Simulation summary

CaIn2 (P63/mmc, No. 194) by PET-MAD-S 1.6 (machine-learned potential) → mean atomic volume 27.1 Å^3/atom
RaCaScSbO6 (F-43m, No. 216) by r²SCAN → mean atomic volume 13.6 Å^3/atom
In4B4P2SbAs5 (I-42m) by GGA-PBEsol → mean atomic volume 20.0 Å^3/atom
SiO2 (P1) by SevenNet-0 (machine-learned potential) → mean atomic volume 17.5 Å^3/atom [lab value: volume 14.74 Å³/atom (diffraction)]
SbAsAg2Se4 (P2/m, No. 10) by GGA-PBEsol → mean atomic volume 21.7 Å^3/atom
BaSr2Ag3O6 (C2/m, No. 12) by GGA-PBEsol (remark: doubtful: it relaxed to a cell whose proportions differ from the given one's by over 8%) → mean atomic volume 15.1 Å^3/atom
ordered NbPd2In0.5Ga0.5 (Pmmm, No. 47) by PET-MAD-S 1.6 (machine-learned potential) → mean atomic volume 16.1 Å^3/atom
CuMn2GeO6 (R3, No. 146) by GGA-PBEsol → mean atomic volume 9.7 Å^3/atom
ScAgGe (P-62m, No. 189) by r²SCAN → mean atomic volume 18.4 Å^3/atom
LaCuAuGe2 (I-4m2) by r2SCAN+rVV10+SOC → mean atomic volume 19.2 Å^3/atom
rutile TiO2 by Buckingham (force field) → mean atomic volume 10.1 Å^3/atom [lab value: volume 10.40 Å³/atom (diffraction)]
TaPt (Pmma, No. 51) by GGA-PBEsol → mean atomic volume 15.9 Å^3/atom
rhombohedral HoOF by MACE-MPA-0+D3(BJ) (machine-learned potential) → mean atomic volume 13.1 Å^3/atom
MgSiO3 post-perovskite (Cmcm, No. 63) by HSE → mean atomic volume 8.1 Å^3/atom [lab value: MgSiO3 (Pbca): volume 10.42 Å³/atom (diffraction)]
wurtzite CdSe (P63mc) by GGA-PBEsol → mean atomic volume 28.3 Å^3/atom [lab value: volume 28.05 Å³/atom (diffraction)]
Li2MgSnSe4 (Pc, No. 7) by SevenNet-0 (machine-learned potential) → mean atomic volume 26.5 Å^3/atom
PbSe (Cmcm) by PET-OMAD-S (machine-learned potential) → mean atomic volume 28.8 Å^3/atom [lab value: PbSe (Fm-3m): volume 28.71 Å³/atom (diffraction)]
Sc2As (P-62m, No. 189) by GGA-PBEsol → mean atomic volume 19.3 Å^3/atom
CdAs2 (P41212, No. 92) by PET-OMAD-S (machine-learned potential) → mean atomic volume 27.0 Å^3/atom
Al3GaBi4S8 (P-1) by MACE-MPA-0 (machine-learned potential) → mean atomic volume 22.7 Å^3/atom
La2AsSe (I41/amd, No. 141) by PET-OMAD-S (machine-learned potential) → mean atomic volume 28.2 Å^3/atom
Rb2Tl3AgO2S (Pmm2) by MS0 → mean atomic volume 30.0 Å^3/atom
YScPd4Sn2 (R-3m) by r²SCAN → mean atomic volume 18.5 Å^3/atom
Cd2MnNbO6 (C2) by r2SCANh (remark: not the ground state) → mean atomic volume 11.6 Å^3/atom